Calculations on Zn<sub>5</sub>S<sub>2</sub>SeTe<sub>2</sub> in Cm with PBEsol (remark: doubtful) yield a static ε<sub>r</sub> of 10.8.
Calculations on SrPdH<sub>6</sub> (strontium palladium hydride) in R-3m (uniaxial strain ∥ [0001]: -2.25%, transverse dimensions constant) with HSE06 yield a computed smallest valence-to-conduction band gap at the same k-point of 3.420 eV.
Calculations on Zn<sub>2</sub>GaBiO<sub>6</sub> (zinc gallium bismuth oxide) in R3 with GW (G0W0@HSE06) yield a computed smallest valence-to-conduction band gap at the same k-point of 2.371 eV.
Calculations on Mg2ZnO3 in P4/nmm (+3% uniaxial strain along [100]) with PET-OMat-S (machine-learned potential) yield a volume of 10.0 Å^3/atom.
Calculations on the Ag-Ga-Zn compound AgGa<sub>2</sub>Zn<sub>5</sub> in I4/mmm with HSE06 yield a volume of 16.1 Å^3/atom.
With PBEsol, we obtain for Ge<sub>3</sub>Si<sub>5</sub> in P-4m2 ((110) plane strained biaxially by +3.6%, remaining dimensions unchanged) an average distance from each atom to its closest neighbor of 2.439 angstrom, a shortest center-to-vertex distance in the Si coordination polyhedron of 2.419 angstrom and a distance from Si to its farthest first-shell neighbor of 2.455 angstrom.
With r²SCAN+D3(BJ), we obtain for 3R-NbS<sub>2</sub> ((0001) in-plane biaxial strain of +0.5%) (remark: without LO-TO splitting) a maximum zone-center phonon frequency (no LO-TO splitting) of 391 cm-1. In experiments on unstrained NbS2 (3-layer polytype, R3m), the highest zone-centre phonon is 450 cm⁻¹ (Raman spectroscopy).
Calculations on CaTlSCl in R3m with LDA yield a bulk modulus B of 38 GPa.
Calculations on ZrN in P-62m with r²SCAN yield a density ρ of 6.628 g/cm3, an average distance from each atom to its closest neighbor of 2.219 angstrom, an a of 5.475 angstrom, a lattice constant c of 3.047 angstrom and an average first-shell bond length around the Zr site of 2.248 angstrom. As measured, ZrN (cubic, Fm-3m) has a density of 7.32 g/cm³ (293 K).
With LDA, we obtain for CdI<sub>2</sub>Cl in C2 a v<sub>t</sub> (polycrystal) of 0.856 km s⁻¹ and an elastic-constant Debye temperature T<sub>D</sub> of 87.32 K.
Calculations on BaZn in R-3m with LDA (remark: doubtful: it includes the strain energy of another functional's geometry) yield a ΔE relative to the CsCl-type structure of -33.72 meV atom⁻¹.
Calculations on the Au-Pd compound Au<sub>4</sub>Pd<sub>3</sub> in I4/mmm with EAM (force field) yield a lowest q = 0 optical phonon frequency ν<sub>opt</sub> (minus sign if imaginary) of 40.09 cm-1.
Calculations on MgCu<sub>2</sub>HfTe<sub>4</sub> (magnesium copper hafnium telluride) in I-42m with GW (G0W0@r²SCAN) yield a computed band gap of 1.62 eV.
Calculations on In5N4P in R3m with GFN1-xTB (tight binding) (remark: without LO-TO splitting) yield a maximum zone-center phonon frequency (no LO-TO splitting) of 435 cm-1.
Calculations on the Ti-V-Mo compound TiV<sub>2</sub>Mo<sub>9</sub> in Immm with WC yield a ΔH<sub>f</sub> of -0.12 eV/atom.
Calculations on HfSnS3Se in Pm with r²SCAN+D3(BJ) yield a lowest q = 0 optical phonon frequency ν<sub>opt</sub> (minus sign if imaginary) of 47.07 cm-1.
With LDA, we obtain for NaHSe in I4mm (remark: doubtful) a hole conductivity effective mass (directional harmonic mean) of 0.543 m_0.
With optPBE-vdW, we obtain for Pt2SOTe2 in Cm a density of states within about 0.4 eV of the Fermi energy of 0.303 states/eV per atom.
With r²SCAN, we obtain for La<sub>2</sub>Y<sub>3</sub>LiS<sub>8</sub> (lanthanum yttrium lithium sulfide) in P1 a static ε<sub>r</sub> of 34.9.
With PBEsol+DMFT, we obtain for LiTcF<sub>6</sub> (lithium technetium fluoride) in Fm-3m a largest local d moment surviving at long times in the paramagnet of 1.795 μ_B and a largest unscreened (instantaneous) d-shell local moment of 2.136 μ_B.
Calculations on Al2PSb in R3m with PBEsol yield a lowest q = 0 optical phonon frequency ν<sub>opt</sub> (minus sign if imaginary) of 41.25 cm-1.
With PBEsol, we obtain for the La-Ni-Zn compound LaNiZn in P4/nmm a volume of 19.4 Å^3/atom.
Calculations on zinc blende HgTe ((001) in-plane biaxial strain of -4.5%) with MACE-MPA-0 (machine-learned potential) yield a lowest q = 0 optical phonon frequency ν<sub>opt</sub> (minus sign if imaginary) of 99.46 cm-1.
With r²SCAN, we obtain for BaC<sub>2</sub> (barium carbide) in C2/m (in the unit cell of CaC<sub>2</sub>) an average distance from each atom to its closest neighbor of 1.672 angstrom.